Simulation summary

PET-MAD-S 1.6 (machine-learned potential) gives AgBrInP (I212121) a mean atomic volume of 28.5 Å^3/atom.
revTPSS gives RhRu (R-3m) (-0.75% equibiaxial strain in (11-20)) a mean atomic volume of 13.4 Å^3/atom.
RPBE gives O3SnZr (Pm-3m) a G_VRH of 71.77 GPa, a polycrystalline Young's modulus (Hill) of 185.2 GPa, a C11 of 268.0 GPa, a C12 of 86.85 GPa and a C44 of 61.39 GPa.
SevenNet-l3i5 (machine-learned potential) gives Cl6K2Sn (Fm-3m) (under an applied pressure of 1 GPa) a mean atomic volume of 27.8 Å^3/atom. As measured, Cl6K2Sn (Fm-3m) at ambient pressure has a volume of 27.45 Å³/atom (diffraction).
GGA-PBEsol gives CdS (P63/mmc) (+2% uniaxial strain along [11-20], other dimensions held) an E_strained − E_unstrained of 2.146 meV atom⁻¹ and a σ (uniaxial, tension positive) of 2.037 GPa.
DFT-LDA gives CdK4P2 (R-3m) (uniaxial [0001] strain of +3%, laterally clamped) an E_strained − E_unstrained of 4.053 meV atom⁻¹ and a σ (uniaxial, tension positive) of 1.330 GPa.
LDA+SOC gives NbP (P-6m2) an average DOS within approximately ±0.2 eV of the Fermi level of 0.265 states/eV per atom and a mean carrier speed at the Fermi energy of 3.027 10⁵ m/s.
GGA-PBEsol predicts that Cd2MnTe4Zn (Cm) has a lowest zone-center optical phonon frequency (negative if imaginary) of 28.41 cm-1.
r²SCAN predicts that HfZrO4 (Pc) has a static dielectric constant of 18.8. In experiments on Hf0.5Zr0.5O2 (alloy, Pca21), the static permittivity is 33.66 (at 100 kHz, 12 nm ALD ferroelectric film between TiN electrodes, annealed at 500 °C, from butterfly-shaped voltage sweep, capacitance-voltage).
LAK predicts that CdAl2Se2Te2 (C2) (-3% biaxial strain in the (001) plane) has a theoretical min. direct gap of 2.228 eV.
AM05 predicts that O3SiZn (C2/m) (uniaxial [010] strain of -2.25%, laterally clamped) (remark: doubtful) has a harmonic mean of the directional hole effective masses of 1.232 m0.
rev-vdW-DF2 gives a 2D form of SeTeW (under an in-plane biaxial strain of +1.2%) (remark: doubtful) an electron affinity χ of 4.21 eV.
GGA-PBEsol predicts that Yb2RbTlS2Se2 (R3m) (-1.2% biaxial strain in the (0001) plane) has an avg. in-plane stress (+ = tension) of -0.844 GPa.
GGA-PBE gives BaFeNd2S5 (I4/mcm) a mean atomic volume of 23.3 Å^3/atom.
GGA-PBEsol predicts that MgCd2Zn2Te5 (Imm2) (-1% biaxial strain in the (001) plane) has a harmonic mean of the directional hole effective masses of 0.207 m0, an E_strained − E_unstrained of 1.015 meV atom⁻¹ and an avg. in-plane stress (+ = tension) of -0.492 GPa.
WC predicts that a 2D form of BrCrS (-1.2% in-plane uniaxial strain perpendicular to the shortest lattice vector) has an electron affinity χ of 5.37 eV.
PW91 gives Bi2Se (P-3m1) (+1% equibiaxial strain in (10-10)) a theoretical electronic band gap of 0.00 eV.
r²SCAN gives In2Ga2AlN5 (I-4m2) an E_form of -0.56 eV atom⁻¹.
PET-OMat-S (machine-learned potential) predicts that MnNaO2 (P-1) (-2.4% equibiaxial strain in (001)) has an E_strained − E_unstrained of 10.65 meV atom⁻¹ and an avg. in-plane stress (+ = tension) of -6.543 GPa.
GLLB-SC predicts that CGePbSe (R3m) (under an applied pressure of 2 GPa) has a harmonic mean of the directional hole effective masses of 0.479 m0.
GGA-PBEsol gives Ti4ZnGeC2 (P-6m2) a mean atomic volume of 13.2 Å^3/atom.
GFN1-xTB (tight binding) gives C2Ge2Si3Ta (Cm) (remark: doubtful: it relaxed to a cell whose proportions differ from the given one's by over 8%) an average DOS within approximately ±0.2 eV of the Fermi level of 0.410 states/eV per atom, a G_VRH of 48.88 GPa, a polycrystalline Young's modulus (Hill) of 127.5 GPa, a VRH Poisson's ratio of 0.304, a vL (polycrystal) of 5.349 km s⁻¹ and a S-wave velocity of the polycrystalline material of 2.836 km s⁻¹.
MACE-MPA-0 (machine-learned potential) predicts that Ge2Ni3PtSi2 (Pm) (+1% [001] uniaxial strain) has a mean atomic volume of 13.8 Å^3/atom.
r²SCAN+rVV10 gives HfO4Sn (P-4m2) (under an applied pressure of 5 GPa) a theoretical min. direct gap of 2.835 eV.
GGA-PBE gives NiRuSi4 (P4/mmm) (+3% equibiaxial strain in (110)) an average DOS within approximately ±0.2 eV of the Fermi level of 0.357 states/eV per atom, an E_strained − E_unstrained of 12.66 meV atom⁻¹ and an avg. in-plane stress (+ = tension) of 4.834 GPa.
PET-OMat-S (machine-learned potential) gives TaNbTiN3 (P-6) a mean atomic volume of 11.2 Å^3/atom.
PBE+D3(BJ) predicts that Sn2SSe3 (P-3m1) (-2% uniaxial strain along [1-100]) has a harmonic mean of the directional hole effective masses of 0.671 m0, an E_strained − E_unstrained of 3.016 meV atom⁻¹ and a σ (uniaxial, tension positive) of -1.948 GPa.
GGA-PBE predicts that CuLaOS (P4/nmm) (+0.5% equibiaxial strain in (110)) has a harmonic mean of the directional hole effective masses of 0.883 m0, an E_strained − E_unstrained of 0.286 meV atom⁻¹ and an avg. in-plane stress (+ = tension) of 0.666 GPa.
revPBE predicts that N2PdTi (P63/mmc) (same cell size and shape as CuTiN2) has an average DOS within approximately ±0.2 eV of the Fermi level of 0.472 states/eV per atom.
PET-OMat-S (machine-learned potential) predicts that AlAsCo2La2 (P4mm) has a mean atomic volume of 21.3 Å^3/atom.
DFT-LDA gives GaN2Sc (R-3m) (same cell size and shape as ScInN2) a lowest zone-center optical phonon frequency (negative if imaginary) of 16.29 cm-1, an orientationally averaged electronic relative permittivity εr,∞ of 9.889 and a zero-frequency electronic refractive index (directional average) of 3.145.
GGA-PBEsol predicts that KFeCl3 (Pnma) (+1.5% biaxial strain in the (010) plane) has a maximum local spin moment of 3.411 Bohr magnetons, an E_strained − E_unstrained of 0.911 meV atom⁻¹ and an avg. in-plane stress (+ = tension) of 0.693 GPa. In experiments on unstrained KFeCl3 (Pnma), the ordered moment is 4.1 μB (for Fe, 4.2 K, neutron diffraction).